{"compound": "Ti4Ga3", "space_group": "P6/mmm", "method": "r²SCAN+D3(BJ)", "density of states within about 0.2 eV of the Fermi level [states/eV per atom]": 0.378}
{"compound": "MoPt2Zn", "space_group": "P4/mmm, #123", "method": "rMS-RPBEl", "density of states within about 0.2 eV of the Fermi level [states/eV per atom]": 0.504, "mean Fermi velocity [10⁵ m/s]": 5.066}
{"compound": "CdHg4SeTe4", "space_group": "R3m, #160", "method": "optB88-vdW", "formation energy [eV per atom]": -0.23}
{"compound": "Ag2HgSnS3Se", "space_group": "Cm, #8", "system": "+2% uniaxial strain parallel to [010]", "method": "AM05", "energy relative to the unstrained cell [meV/atom]": 1.320, "uniaxial stress, positive in tension [GPa]": 0.859}
{"compound": "Cs2AuScH6", "space_group": "Cm", "method": "hybrid DFT (HSE06)", "lowest optical phonon at the zone centre (negative if imaginary) [cm⁻¹]": 35.48}
{"compound": "ZrGe2N4", "space_group": "R3m, #160", "method": "PET-OMAD-S+D3(BJ) (machine-learned potential)", "formation energy [eV per atom]": -0.57}
{"compound": "HfZrAg", "space_group": "I4mm, #107", "method": "PET-OMat-S (machine-learned potential)", "shear modulus (Hill average) [GPa]": 43.52, "Young's modulus (Hill average) [GPa]": 114.1, "elastic constant C11 [GPa]": 164.8, "elastic constant C12 [GPa]": 47.12, "elastic constant C13 [GPa]": 86.15, "elastic constant C33 [GPa]": 138.5}
{"compound": "CoRh4Ti5", "space_group": "P4/mmm, #123", "method": "DFT (LDA)", "density of states within about 0.2 eV of the Fermi level [states/eV per atom]": 1.275}
{"compound": "Sr4O2I3Br", "space_group": "Cm, #8", "method": "DFT (LDA)", "remark": "doubtful: it includes the strain energy of another functional's geometry", "formation energy [eV per atom]": -2.56}
{"compound": "HgAsAlSeTe3", "space_group": "P1", "method": "DFT (PBEsol)", "transverse speed of sound in a polycrystal [km/s]": 1.284, "elastic Debye temperature [K]": 137.6}
{"compound": "AuCrO2", "space_group": "P63/mmc, #194", "method": "DFT (r2SCAN)", "remark": "not the ground state", "lowest optical phonon at the zone centre (negative if imaginary) [cm⁻¹]": 55.21}
{"compound": "MgYAu2", "space_group": "P4/mmm, #123", "method": "DFT (PBEsol)", "density of states within about 0.4 eV of the Fermi level [states/eV per atom]": 0.506}
{"compound": "BeAg2SnTe4", "space_group": "I-42m, #121", "system": "shear strain of +0.75% between the [100] and [001] directions", "method": "DFT (r2SCAN)", "lowest optical phonon at the zone centre (negative if imaginary) [cm⁻¹]": 37.97}
{"compound": "SrCaO4", "space_group": "C2", "system": "+1.5% biaxial strain in the (001) plane", "method": "DFT (LDA)", "energy relative to the unstrained cell [meV/atom]": 2.804, "mean in-plane stress, positive in tension [GPa]": 2.243}
{"compound": "Mg4TaVAs6", "space_group": "Cm", "method": "PET-OMAD-S (machine-learned potential)", "lowest optical phonon at the zone centre (negative if imaginary) [cm⁻¹]": 35.37}
{"compound": "arsenopyrite iron arsenic sulfide", "system": "P = 4.5 GPa", "method": "DFT (PBEsol)", "shear modulus (Hill average) [GPa]": 138.1, "Young's modulus (Hill average) [GPa]": 332.0, "Poisson's ratio (Hill average)": 0.203, "longitudinal speed of sound in a polycrystal [km/s]": 7.453, "transverse speed of sound in a polycrystal [km/s]": 4.552}
{"compound": "AcCuTeO6", "space_group": "P312, #149", "system": "shear strain of +1.2% between the [11-20] and [0001] directions", "method": "hybrid DFT (HSE06)", "net magnetic moment [μB per atom]": 0.22}
{"compound": "ZrTaAlC", "space_group": "P-6m2, #187", "method": "SCAN+rVV10", "density of states within about 0.2 eV of the Fermi level [states/eV per atom]": 0.365}
{"compound": "ScNiAl", "space_group": "P63/mmc", "method": "DFT (PBEsol)", "density of states within about 0.2 eV of the Fermi level [states/eV per atom]": 0.562, "shear modulus (Hill average) [GPa]": 48.75, "Young's modulus (Hill average) [GPa]": 127.2, "Drude plasma energy (mean over directions) [eV]": 4.498, "Drude plasma energy (in the basal plane) [eV]": 3.990, "Drude plasma energy (along c) [eV]": 5.373}
{"compound": "Ta2W2Cu", "space_group": "C2/m, #12", "system": "in the Ta2W2Mo lattice", "method": "DFT (PBEsol)", "density of states within about 0.2 eV of the Fermi level [states/eV per atom]": 0.896}
{"compound": "scandium niobate (ScNbO4)", "space_group": "C2/c, #15", "method": "RS-DDH", "calculated smallest direct gap [eV]": 5.358, "experiment": "ScNbO4 (monoclinic wolframite-type, P2/c): band gap = 4.8 eV (powder, UV-vis diffuse reflectance)"}
{"compound": "MnCr2Se4", "space_group": "P-1, #2", "method": "DFT (r2SCAN)", "remark": "doubtful", "volume [Å³ per atom]": 20.3}
{"compound": "Zr3Sn", "space_group": "Pm-3m", "method": "PBEsol+SOC", "remark": "without LO-TO splitting", "highest zone-center phonon frequency [cm⁻¹]": 187}
{"compound": "Mg2Er", "space_group": "Fd-3m", "method": "rev-vdW-DF2+U", "net magnetic moment [μB per atom]": 1.03}